Computed values

Formula, Symmetry, Case, Theory, Remark, Result, observed
Mg₄Se₃Te, Cm, -, DFT-PBEsol, -, electron effective mass m* 0.19 m₀, -
MnFeNi6, P4/mmm, +3% uniaxial strain along [001], DFT (r2SCAN), -, magnetic moment per atom 1.32 Bohr magnetons per atom, -
zincblende MnN, -, (110) plane strained biaxially by +1%, PET-OMat-S (machine-learned potential), -, lowest zone-centre optic mode frequency (negative when imaginary) 546.1 cm^-1, -
magnesium hafnium tin oxide (Mg₂HfSnO₆), R3, -, DFT (r2SCAN), doubtful, direction-averaged hole mass mh (harmonic mean) 2.441 m₀, -
Co2Ni3Si10, Immm, -, DFT (LDA), "doubtful: the average over energy may be far from the value at the Fermi level itself, and can even change the other way", DOS within ~0.4 eV of EF 0.174 states/eV per atom, -
cubic AlP, -, "+1% equibiaxial strain in (110), other strain components zero", MACE-MPA-0 (machine-learned potential), -, elastic strain energy 2.900 meV/atom; average in-plane stress (tensile positive) 2.206 GPa, -
GaAlAsSb, R3m, -, SevenNet-l3i5 (machine-learned potential), -, formation enthalpy -0.24 eV per atom, -
Al-Cu compound AlCu, Pm-3m, -, EAM (force field), -, average volume per atom 14.0 Å³/atom, AlCu (C2/m): volume 14.03 Å³/atom (diffraction)
Ta₃AlC₂ MAX phase, -, (0001) plane strained biaxially by -2.25%, PET-OMAD-S (machine-learned potential), -, elastic strain energy 16.45 meV/atom; average in-plane stress (tensile positive) -9.654 GPa, -
indium gallium aluminum nitride (InGa₄AlN₆), P3m1, -, r2SCANh, -, computed Eg^dir 1.929 eV, -
tantalum rhenium sulfide (TaReS₄), P-6m2, under 2 GPa, DFT (LDA), -, DOS within ~0.2 eV of EF 0.723 states/eV per atom, -
LaRhSn3, I4mm, -, WC, -, DOS within ~0.2 eV of EF 0.375 states/eV per atom, -